Simulation summary

With PET-OMat-S (machine-learned potential), we obtain for ordered In0.5Al1.5O3 in No. 8 (-1.5% biaxial strain in the (100) plane) a volume of 10.7 Å³ per atom. With DFT-r2SCAN, we obtain for ordered Hf0.25Zr0.5Ti0.25O2 in No. 115 (remark: doubtful) a hole mass (harmonic mean over directions) of 1.599 m_e. With DFT-PBEsol, we obtain for ScYO3 in R-3c a volume of 13.8 Å³ per atom. Calculations on Ge13C3 in Cm with DFT-PBEsol yield a formation energy of 0.41 eV per atom. Calculations on KO4Br in I41/a with DFT-PBE yield a theoretical band gap of 3.00 eV. Calculations on 1T-NiTe2 (-1.5% biaxial strain in the (10-10) plane) with r2SCAN+rVV10 yield a density of states within about 0.2 eV of the Fermi level of 0.492 states/eV per atom and a mean Fermi velocity of 6.351 10⁵ m/s. Calculations on PbSbAsO6 in No. 149 (+2% biaxial strain in the (0001) plane) with WC yield a theoretical smallest direct gap of 1.952 eV. Calculations on Sc2AlN3 in No. 8 with DFT-r2SCAN yield a theoretical band gap of 1.74 eV. Calculations on KYHf2O6 in No. 123 (on the lattice of KLaHf2O6) with DFT-PBEsol yield a theoretical smallest direct gap of 3.358 eV. Calculations on W5Co in No. 65 (at 7.5 GPa) with DFT-PBE yield a density of states within about 0.2 eV of the Fermi level of 0.878 states/eV per atom, a spin polarisation near the Fermi level of -18.09 % and a largest spin moment on one atom of 1.220 μB. With MACE-MPA-0 (machine-learned potential), we obtain for Cu2CoPtAl4 in No. 65 (-2% biaxial strain in the (100) plane) (remark: doubtful: it relaxed to a cell whose proportions differ from the given one's by over 8%) a volume of 13.0 Å³ per atom. Calculations on RuCoNiSi6 in No. 107 with WC yield a density of states within about 0.2 eV of the Fermi level of 0.372 states/eV per atom. As measured, BaCoSO (Cmcm) has a = 3.988, b = 12.755, c = 6.107 Å (X-ray powder diffraction, on the paper's own axes). With DFT-PBEsol, we obtain for BaCoSO in No. 63 a lattice constant a of 3.895 Å, a lattice constant b of 12.50 Å, a lattice constant c of 6.019 Å, a density of 5.538 g/cm³, a mean distance to the nearest neighbour of 2.226 Å and a shortest distance from S to its first shell of neighbours of 2.263 Å. With DFT-r2SCAN, we obtain for PtRh2Ni3Al6 in Pmm2 a density of states within about 0.4 eV of the Fermi level of 0.425 states/eV per atom. Calculations on YSc6InN8 in No. 65 (+3% biaxial strain in the (001) plane) with vdW-DF-cx yield a volume of 12.5 Å³ per atom. With DFT-PBEsol, we obtain for MnTe in No. 194 (+3.6% biaxial strain in the (0001) plane) a strain normal to the (0001) plane of -3.055 %. Calculations on Ta4Co6RhCu in No. 8 (at 4.5 GPa) with DFT-PBE yield a net magnetic moment of 0.17 μB per atom. With DFT-PBEsol, we obtain for AlInGa4As6 in No. 8 (+1.2% biaxial strain in the (001) plane) a lattice constant a of 7.105 Å, a lattice constant b of 12.31 Å, a lattice constant c of 6.993 Å, a density of 5.026 g/cm³, a mean distance to the nearest neighbour of 2.471 Å and a shortest distance from Al to its first shell of neighbours of 2.451 Å. Calculations on In2ScBN4 in No. 8 with DFT-PBEsol yield a mean electron effective mass of 0.16 electron masses. Calculations on ordered PbZr0.5Ti0.5O3 in No. 160 with DFT-HSE06 yield a theoretical smallest direct gap of 4.235 eV. Calculations on a two-dimensional crystal of InSbSeTe2 (on the lattice of BiSbSeTe2) with DFT-PBE yield a lowest optical phonon at the zone centre (negative if imaginary) of 30.36 cm⁻¹. Calculations on In4BP3Sb2 in No. 8 with DFT-PBEsol yield a lowest optical phonon at the zone centre (negative if imaginary) of -117.1 cm⁻¹. Calculations on CoMn in No. 166 (+3.6% shear strain between [11-20] and [0001]) with DFT-PBE (remark: doubtful: the cells may be in different spin or electronic states, so their differences needn't come from the stated change) yield a net magnetic moment of 0.09 μB per atom. Calculations on Hf2TiVO8 in No. 8 with SevenNet-0 (machine-learned potential) (remark: without LO-TO splitting) yield a highest zone-center phonon frequency of 782 cm⁻¹. Calculations on HfTa2Ge6 in No. 21 (-1% biaxial strain in the (100) plane) with SCAN yield a density of states within about 0.2 eV of the Fermi level of 0.240 states/eV per atom. With MACE-MPA-0 (machine-learned potential), we obtain for MoAg in No. 65 (+1.2% uniaxial strain along [100]) (remark: without LO-TO splitting) a highest zone-center phonon frequency of 174 cm⁻¹. With DFT-HSE06, we obtain for ordered Al0.75In0.25P in No. 215 (on the lattice of Al3InAs4) a theoretical band gap of 2.25 eV. With DFT-PBEsol, we obtain for Pt4SiGe3 in Pm (+1% biaxial strain in the (100) plane) a lattice constant a of 5.650 Å, a lattice constant b of 3.717 Å, a lattice constant c of 6.097 Å, a density of 13.31 g/cm³, a mean distance to the nearest neighbour of 2.464 Å and a shortest distance from Ge to its first shell of neighbours of 2.481 Å. With PBE+D3, we obtain for In2GaP2As in No. 44 (+0.75% biaxial strain in the (001) plane) an energy relative to the unstrained cell of 0.835 meV/atom and a mean in-plane stress, positive in tension of 0.662 GPa. Calculations on Ba2TiSnO6 in P4/mmm with DFT (LDA) yield a theoretical band gap of 1.58 eV. Experimentally, unstrained CrSe2 (octahedral coordination, P-3m1) has a = 3.399, c = 5.915 Å. Calculations on 1T-CrSe2 (-0.75% biaxial strain in the (0001) plane) with rev-vdW-DF2 yield a lattice constant a of 3.461 Å, a lattice constant c of 5.673 Å, a density of 5.923 g/cm³, a mean distance to the nearest neighbour of 2.474 Å, a shortest distance from Se to its first shell of neighbours of 2.474 Å and a longest distance from Se to its first shell of neighbours of 2.474 Å. With PBE+D3(BJ), we obtain for 1T-NbSe2 in P-3m1 (-1.5% biaxial strain in the (0001) plane, other dimensions held) a density of states within about 0.2 eV of the Fermi level of 0.514 states/eV per atom, a mean Fermi velocity of 5.559 10⁵ m/s, an energy relative to the unstrained cell of 5.745 meV/atom and a mean in-plane stress, positive in tension of -2.950 GPa.